Calculated properties

[r²SCAN] LaMg2Au4In in No. 166: density of states at the Fermi level with spin-orbit coupling = 0.45 per eV per atom
[r²SCAN] TcAlGe in No. 107: magnitude of the Al quadrupole coupling constant = 6.02 MHz, highest Al NQR frequency = 1.81 MHz, Ge-site Vzz = -2.47 ×10²¹ V/m², (Vxx − Vyy)/Vzz at the Ge site = 0.00, magnitude of the Ge quadrupole coupling constant = 11.7 MHz, highest Ge NQR frequency = 1.95 MHz
[r²SCAN] TiCoNiSn in No. 216: formation energy per atom = -0.35 eV/atom
[r2SCAN+U] Li2FeF6 in No. 136: average Li Bader charge = 0.92 e, average Fe Bader charge = 2.26 e, average F Bader charge = -0.68 e
[r²SCAN] strontium hexagallate magnetoplumbite: electron band mass = 0.29 mₑ
[r²SCAN] YbPdGe in No. 44: number of electrons in occupied 4s states per Ge atom = 1.2, centroid of the occupied Ge 4s PDOS (EF = 0) = -8.77 eV, number of electrons in occupied 4p states per Ge atom = 2.9, centroid of the occupied Ge 4p PDOS (EF = 0) = -2.78 eV
[r2SCAN + SOC] BaAsO2Cl in No. 63: SOC-induced valence-band spin splitting = 0.00 meV, valence-band spin-splitting strength αv = 0.00 eV Å, spin splitting ΔCB = 0.00 meV, conduction-band spin-splitting coefficient α = 0.00 eV Å
[r²SCAN] PbFCl-type LaSeF in P4/nmm: number of electrons in occupied 2p states per F atom = 5.5, DOS-weighted average of E − E_VBM over occupied F 2p states = -5.65 eV
[r2SCAN+U] MgMnV(PO4)2F2 in No. 2: electron band mass = 15.00 mₑ
[r²SCAN] Ca2Mg3Ir2Ga in Cm: ε″ (interband, 0.5 eV) = 88, ε″ (interband, 0.75 eV) = 51, ε″ (interband, 1 eV) = 31, ε″ (interband, 1.25 eV) = 23, ε″ (interband, 1.5 eV) = 18, ε″ (interband, 2 eV) = 16
[r²SCAN] TaVFe2 in P4/mmm: ε″ (interband, 0.5 eV) = 59, ε″ (interband, 0.75 eV) = 71, ε″ (interband, 1 eV) = 46, ε″ (interband, 1.25 eV) = 32, ε″ (interband, 1.5 eV) = 26, ε″ (interband, 2 eV) = 20
[r²SCAN] SrGaIrO5 in No. 15: VB1–VB2 splitting in the spin channel of the VBM = 0.00 eV
[r2SCAN+U] lithium iron phosphate (LiFePO4) in No. 62: average volume per atom = 10.4 Å3/atom; vs measured: volume 10.39 Å³/atom (293 K, diffraction)
[r²SCAN] V2Mn4Ga3 in No. 164: intraband plasma frequency = 1.83 eV, rms band velocity at the Fermi level = 2.01 ×10⁵ m/s, λ × ρ0 = 32.5 ×10⁻¹⁶ Ω m², minimum unscreened plasma frequency = 1.03 eV, ħω_p (max) = 2.13 eV, product of resistivity and electron mean free path along the most favourable axis = 24.8 ×10⁻¹⁶ Ω m²
[r²SCAN] Sc2MnFe5B2 in No. 127: average Sc Bader charge = 1.50 e, average Mn Bader charge = 0.05 e, average Fe Bader charge = -0.23 e, average B Bader charge = -0.96 e
[r²SCAN] K2Cr3As3 in No. 38: average atomic basin volume of potassium from Bader analysis = 23.5 Å^3, average atomic basin volume of chromium from Bader analysis = 12.7 Å^3, average atomic basin volume of arsenic from Bader analysis = 35.5 Å^3
[r2SCAN+rVV10] Tl6MoBr12 in No. 2: centroid of the occupied Br 4p PDOS (EF = 0) = -2.35 eV
[r2SCAN+rVV10] FrScS2 in No. 166: electron band mass = 0.52 mₑ
[r²SCAN] HfRhZnAl in No. 216: ε″ (interband, 0.5 eV) = 0.12, ε″ (interband, 0.75 eV) = 0.04, ε″ (interband, 1 eV) = 6.4, ε″ (interband, 1.25 eV) = 55, ε″ (interband, 1.5 eV) = 52, ε″ (interband, 2 eV) = 14
[r²SCAN] VFe2Rh in P4/mmm: formation energy per atom = -0.18 eV/atom
[r²SCAN] SrGaSi in No. 194: density of electronic states at εF = 0.34 per eV per atom
[r²SCAN] ZrTa3Ni2 in Fmm2: intraband plasma frequency = 3.45 eV, rms band velocity at the Fermi level = 2.67 ×10⁵ m/s, λ × ρ0 = 11.8 ×10⁻¹⁶ Ω m², minimum unscreened plasma frequency = 3.09 eV, ħω_p (max) = 3.70 eV, product of resistivity and electron mean free path along the most favourable axis = 10.5 ×10⁻¹⁶ Ω m²
[r²SCAN] Cr2IrC in R3m: C-site Vzz = 0.43 ×10²¹ V/m², (Vxx − Vyy)/Vzz at the C site = 0.29
[HSE06] As2Se2S in No. 12: calculated minimum direct energy gap = 1.20 eV, calculated band gap with SOC = 1.17 eV; vs measured: As2Se2S (amorphous): optical gap 1.94 eV